DFT (LDA) gives a free-standing 2D crystal of TiOCl (titanium(III) oxide chloride) [Pmmn] (2-layer slab) a vacuum work function of 5.36 eV.
DFT (LDA) gives the thortveitite-type indium pyrosilicate (110) surface (t_film = 15.4 Å) an electron affinity χ of 5.17 eV.
DFT-PBEsol gives CuCrSe2 (copper chromium diselenide) [R3m] a computed band gap of 0.00 eV.
DFT-HSE06 predicts that Cd substituting for As in a sheet of AsI3 (1 in 8) has an electron affinity χ of 6.47 eV.
DFT-PBE gives the (100) surface of Si2C [Imm2] (4.8 Å film) an average DOS within approximately ±0.2 eV of the Fermi level of 0.519 states/eV per atom.
DFT-PBEsol gives GeSi3 [R3m] a lattice parameter a of 3.889 Å and a length of lattice vector c of 38.06 Å.
PET-OMat-S+D3(BJ) (machine-learned potential) predicts that a neutral vacancy on the Ca sublattice in CaF2 (calcium difluoride) [Fm-3m] (24-atom simulation cell, Ca-rich chemical potentials) has an E_form of 13.91 eV.
DFT-PBE gives the (110) surface of B2 CoTi [Pm-3m] (8.4 Å film) a net magnetic moment μ of 0.11 μ_B/atom.
DFT-PBE predicts that the GaScO3 (100) surface [C2/m] (t_film = 12.7 Å) has a mean nearest-neighbour distance of 1.904 Å, a separation of the film's two opposite outermost atomic planes of 10.51 Å and a shortest interatomic distance of 1.843 Å.
DFT-PBE gives SiGeO4 [I41md] (remark: doubtful: it includes the strain energy of another functional's geometry) a ΔE_f of -1.97 eV per atom.
DFT-PBE gives a neutral Si-on-V antisite in A15 V3Si [Pm-3n] (32-atom cell, Si-rich) (remark: doubtful: it includes the strain energy of another functional's geometry) an E_form of -0.62 eV.
rSCAN predicts that the Fe2PtCo (110) surface [Pmmm] (t_film = 8.5 Å) (remark: doubtful: it includes the strain energy of another functional's geometry) has a specific surface energy of 1.73 J m⁻².
MACE-MPA-0 (machine-learned potential) gives ZnSiO3 (zinc metasilicate) [C2/m] (remark: doubtful: it relaxed to a cell whose proportions differ from the given one's by over 8%) an atomic volume of 13.9 A^3/atom. Experiment gives ZnSiO3 (C2/c) a volume of 11.05 Å³/atom (diffraction).
PBEsol+D3 gives a free-standing 2D crystal of In3GaSe4 [P21/m] (1 monolayer) a computed minimum vertical band gap of 1.643 eV.
DFT-r2SCAN predicts that a Co dopant on a Ni site in Ni2AlO4 [I41/amd] (on 1 of 8 sublattice sites) (remark: not the ground state; doubtful) has an average DOS within approximately ±0.4 eV of the Fermi level of 0.375 states/eV per atom and a spin polarisation near the Fermi level of 13.86 %.
DFT (LDA) gives the (11-20) face of Al2CO (aluminium monoxycarbide) [P-6m2] (t_film = 3.4 Å) an ionization energy of 5.72 eV.
PBE+D3(BJ) gives a free-standing 2D crystal of 3R-molybdenum(IV) selenide [R3m] (3-layer slab) a mean nearest-neighbour distance of 2.527 Å, a thickness t measured between outermost atomic centres of 16.05 Å and an average spacing between neighboring layers of 6.349 Å.
DFT (LDA) predicts that the In2Al2BAs5 (010) surface [Cm] (t_film = 4.0 Å) has an electron affinity χ of 3.91 eV.
DFT-r2SCAN gives Al substituting for Sn in TiSn3S8 [R-3m] (1 in 6) a lattice parameter a of 7.248 Å, a length of lattice vector c of 17.34 Å, a ⟨d_NN⟩ (dopant site, 6-fold coordination) of 2.439 Å and a relative change in volume per atom of -2.747 %.
PET-OMAD-S (machine-learned potential) gives Pt2InAs [Pmn21] a bulk modulus K of 144 GPa.
SevenNet-0 (machine-learned potential) gives the (10-10) surface of ZrTi2N3 [P-3m1] (5.4 Å film) a specific surface energy of 2.23 J m⁻².
HSE06@PBE predicts that a (10-10) film of LiCl (about 14 Å thick, with F for the outermost Cl) has an ionization energy of 8.07 eV.
vdW-DF-cx predicts that a neutral H interstitial in Sc2Ge2Te5 [P-3m1] (36-atom cell, from the pure elements) (remark: doubtful: it includes the strain energy of another functional's geometry) has an E_form of 1.95 eV.
SevenNet-0+D3(BJ) (machine-learned potential) gives the high-temperature tetragonal niobium oxide phosphate (100) surface (t_film = 9.7 Å) a specific surface energy of 1.30 J m⁻².
DFT-PBEsol gives CuGaSeTe [Cc] a lattice parameter a of 8.185 Å, a b lattice parameter of 8.185 Å, a length of lattice vector c of 7.041 Å, a D_calc of 5.842 g cm⁻³, a mean nearest-neighbour distance of 2.446 Å and a lattice parameter β (conventional cell) of 125.0 °.
PET-OMAD-S (machine-learned potential) gives TiWTa2Ge4Si4 [C222] a ΔE_f of -0.39 eV per atom.
HSE06@PBE predicts that the MgHgZnTe3 (11-20) surface [P3m1] (t_film = 9.0 Å) has an ionization energy of 5.75 eV.
PET-OMat-S (machine-learned potential) predicts that δ-NbNi3 has a ΔE_f of -0.29 eV per atom. When NbNi3 (Pmmn) is measured, the formation enthalpy is -130 kJ/mol (give or take 0.049, by calorimetry).
DFT-PBEsol predicts that FeCoP [P-62m] has a net magnetic moment μ of 0.70 μ_B/atom.
DFT (LDA) predicts that the Ge2SSe (010) surface [Cm] (t_film = 7.7 Å) has an electron affinity χ of 4.49 eV.
PBE0@PBE gives a free-standing 2D crystal of BiSbSeTe2 [C2/m] (2-layer slab) a computed band gap of 1.16 eV.
r2SCAN+rVV10 predicts that a free-standing 2D crystal of Hf2TeSe3 [P-3m1] (1 monolayer) has an electron affinity χ of 5.07 eV.